compound  space group  case  theory  remark  result  observed
tetragonal LaZr4N5  I4/m  -  r2SCAN meta-GGA  -  phonon-limited resistivity at 300 K along the best direction in r2SCAN, with any correction for spin-orbit coupling 25.39 μΩ cm  -
orthorhombic ScSe3  Cmcm  -  rev-vdW-DF2  -  density 5.53 g/cm³; energy above competing phases 37 meV/atom; states at Fermi level 0.186 per eV per atom  -
tetragonal Ga4SnSb2Te  I-42m  -  AMSET without the carriers' screening of phonons (r²SCAN's bands fitted to HSE06's, with spin-orbit coupling)  -  rate at which polar phonons scatter electrons in the pure crystal at 600 K 8.4 per ps  -
trigonal BiPt2Te3  P-3m1  -  Eliashberg theory (on r²SCAN's linear response, with PBEsol's spin-orbit correction)  -  Sommerfeld coefficient γ in r2SCAN, with any correction for spin-orbit coupling 7.75 mJ/(mol K²); superconducting temperature by anisotropic Eliashberg theory in r2SCAN, with any correction for spin-orbit coupling 0.2 K; electron-phonon coupling λ in r2SCAN, with any correction for spin-orbit coupling 0.41; superconducting temperature by isotropic Eliashberg theory in r2SCAN, with any correction for spin-orbit coupling 0.2 K; London penetration depth without defects in r2SCAN, with any correction for spin-orbit coupling 71 nm; coherence length without defects in r2SCAN, with any correction for spin-orbit coupling 2732 nm  -
cubic Nb6FeAl  Pm-3  -  r2SCAN meta-GGA  -  ratio of the second-greatest to the greatest of the three principal plasma energies 1; share of sunlight that a flat surface absorbs 32 %; transmittance of daylight through a film 10 nm thick 16 %; plasmonic quality −ε1/ε2 at 633 nm 0.36; reflectance at 633 nm 67 %; contrast of the reflectance between polarisations at 633 nm 0 points  -
clathrate-I Ba4Au3Si20  -  -  r2SCAN meta-GGA  -  volume 21.2 Å³ per atom  volume = 20.96 Å³/atom (diffraction)
α-quartz-type FePO4  P3121  -  PBEsol+DMFT at 600 K with no U on the anions  -  photon energy at which an insulator's absorption reaches 5 per μm by DMFT 5.0 eV; absorption coefficient at 633 nm by DMFT 0.0 per μm; reflectance at 633 nm by DMFT 6 %; gap of the paramagnet in DMFT's optics 4.4 eV; solar absorptance of an insulator's 200 nm film by DMFT 0.00 %  -
wurtzite gallium(III) phosphide  -  -  HSE06 hybrid DFT  -  theoretical least direct gap 2.12 eV; density 4.09 g/cm³; energy above competing phases 10 meV/atom  GaP (F-43m): density = 4.13 g/cm³ (theoretical density); GaP (wurtzite, P63mc): band gap = 2.13 eV (nanostructure, 4 K)
tetragonal BST50 (BaSrTi2O6)  P4/mmm  -  r²SCANh  -  theoretical least direct gap 3.27 eV; theoretical band gap with spin-orbit coupling 3.04 eV; density 5.66 g/cm³; energy above competing phases 5 meV/atom  Ba0.5Sr0.5TiO3 (alloy, Pm-3m): optical gap = 3.96 eV (film); BaSrTi2O6 (alloy, Pm-3m): smallest direct gap = 3.96 eV (film, optical transmittance)
KBaBi2O6  I-42m  -  r2SCAN meta-GGA  -  root-mean-square Fermi velocity 10.91 10⁵ m/s; plasma frequency along a 3.81 eV; plasma frequency along b 3.81 eV; plasma frequency along c 3.90 eV  -
orthorhombic Nb3C2  Fddd  -  G₀W₀@r²SCAN  -  lifetime of electrons at 2 eV by G0W0 8.1 fs; inelastic mean free path of electrons at 2 eV by G0W0 2.3 nm; inelastic mean free path of electrons at 5 eV by G0W0 0.4 nm; lifetime of holes at 2 eV by G0W0 6.0 fs; inelastic mean free path of holes at 2 eV by G0W0 1.1 nm  -
cubic Laves phase NbCo2  -  -  r2SCAN meta-GGA  -  density 8.99 g/cm³; energy above competing phases 15 meV/atom; cohesive energy 5.36 eV/atom; states at Fermi level 0.69 per eV per atom  -
Hf2ReMn3  P63/mmc  -  r2SCAN meta-GGA  -  density 12.49 g/cm³; energy above competing phases -10 meV/atom; cohesive energy 5.28 eV/atom; states at Fermi level 0.88 per eV per atom  -
H-type lanthanum disilicate  -  -  r2SCAN meta-GGA  -  shear modulus 46 GPa; Young's modulus 117 GPa  -
half-Heusler zirconium nickel tin  -  -  a calculation of effective masses (r²SCAN on HSE06's structure, without spin-orbit coupling)  -  distance from the holes' edge to the other spin's 0.00 eV  -
KAg3Te2  C2/m  -  r²SCAN+rVV10  -  volume 27.1 Å³ per atom  volume = 27.66 Å³/atom (diffraction)
tetragonal CuHg2AlS4  I-4  temperature: 300  HSE06 hybrid DFT  -  lattice thermal conductivity in its best direction at 300 K by the Boltzmann equation in HSE06 1.32 W/(m K); mean lattice thermal conductivity with one isotope of each element at 300 K by the Boltzmann equation in HSE06 1.31 W/(m K); share of the heat-carrying phonons' scattering that is by four-phonon collisions at 300 K by the Boltzmann equation in HSE06 29.5 %; free path beyond which half of the heat is carried at 300 K by the Boltzmann equation in HSE06 74.9 nm; lattice thermal conductivity along a at 300 K by the Boltzmann equation in HSE06 1.32 W/(m K); lattice thermal conductivity along b at 300 K by the Boltzmann equation in HSE06 1.32 W/(m K)  -
orthorhombic ZnSiAsP  I212121  (211) face  r2SCAN meta-GGA  -  surface energy 0.93 J/m²  -
orthorhombic Zr3GaC  Cmcm  (001) face  r2SCAN meta-GGA  -  surface energy 2.04 J/m²  -
trigonal ScHf2N3  P-3m1  -  r²SCAN, for the best-conducting or the mean polarisation  -  energy of the lowest plasmon for the best-conducting or the mean polarisation 2.81 eV  -
monoclinic zinc metavanadate (ZnV2O6)  C2/m  temperature: 300  Boltzmann equation in PET-MAD, on a structure that the potential relaxed and DFT didn't  -  mean width of the phonons, as a share of their frequency, at 300 K by the Boltzmann equation in a learned potential 13.72 %  -
trigonal Ba5Ta4O15  P-3m1  -  BSE on r²SCAN  -  linear dichroism of the O K edge 1.78 Mb; depth of the O K edge's first peak under the conduction band by the Bethe-Salpeter equation 0.8 eV  -
ZnTeO4  P2/c  (010) surface  r²SCAN+rVV10  -  surface energy 0.91 J/m²  -
tetragonal Ba4SrO5  I4/m  -  Boltzmann equation in r²SCAN  -  mean width of the phonons, as a share of their frequency, in r2SCAN at 300 K 11.7 %  -
orthorhombic ZrTa2N4  Cmcm  -  r2SCAN meta-GGA  -  mean ε2 of the transitions between bands from 800 to 2500 nm 17.1; mean absorption of a small sphere in water from 700 to 1350 nm 10.0 μm² per μm³; mean absorption of a small sphere in water from 400 to 700 nm 15.0 μm² per μm³  -
monoclinic SnIrSe  P21/c  (11-1) face  r2SCAN meta-GGA  -  surface energy 1.21 J/m²  -
hexagonal Fe3InSi2  P6/mmm  -  r²SCAN+DMFT at 600 K with a fixed double counting, paramagnetic, from the conductivity under 0.5 eV  -  plasma energy of the conductivity under 0.5 eV by DMFT 4.22 eV  -
tetragonal MgGa2GeN4  I-42m  -  G0W0 with the Wannier-Mott model (from r²SCAN)  with the binding by the Wannier-Mott model  theoretical optical gap by G0W0 and the Bethe-Salpeter equation 3.71 eV  -
trigonal CuMn2O6  P-31m  -  r²SCAN+U  -  shear modulus 76 GPa; Young's modulus 198 GPa  -
orthorhombic BaGa2Se4  Cccm  -  r²SCAN+rVV10  -  volume 28.6 Å³ per atom  -
triclinic YMoN2  P-1  -  r2SCAN meta-GGA  -  shear modulus 149 GPa; Young's modulus 368 GPa  -
monoclinic NbV3O8  Cm  -  r²SCAN+U  without scattering by spins  lattice thermal conductivity along a at 300 K by the Boltzmann equation in r2SCAN+U 5.28 W/(m K); lattice thermal conductivity along b at 300 K by the Boltzmann equation in r2SCAN+U 8.60 W/(m K); lattice thermal conductivity along c at 300 K by the Boltzmann equation in r2SCAN+U 5.46 W/(m K); lattice thermal conductivity in its best direction at 300 K by the Boltzmann equation in r2SCAN+U 8.60 W/(m K); mean lattice thermal conductivity with one isotope of each element at 300 K by the Boltzmann equation in r2SCAN+U 6.48 W/(m K)  -